compound & symmetry & system & theory & calculated VBM–CBM gap [eV] & experiment \\
\hline
In$_2$AsPS$_6$ & Imm2, no. 44 & - & N12-SX & 2.13 & - \\
GdH$_3$ & P6$_3$/mmc, no. 194 & - & hybrid DFT (HSE06) & 0.00 & GdH3 (P-3c1): optical gap = 2.55 eV (at an unstated temperature, by optical transmission, on a film) \\
MgAuAs & P6$_3$/mmc, no. 194 & - & sX-LDA & 0.00 & - \\
In3GaPAs3 & Cm & -2% biaxial strain in the (001) plane & GW (G0W0 from r2SCAN) & 0.67 & - \\
C$_{17}$H$_{15}$PO$_4$ & P1, no. 1 & - & r2SCAN0 & 4.78 & - \\
In2Ga5P6Sb & R3m & +1.5% biaxial strain in the (0001) plane & hybrid DFT (HSE06) & 0.70 & - \\
Ba$_3$Bi$_2$As$_4$ & C2/c, no. 15 & - & hybrid DFT (HSE06) & 0.99 & - \\
C$_6$H$_4$N$_2$Se & P2$_1$/c, no. 14 & - & DD-RSH-CAM & 5.89 & - \\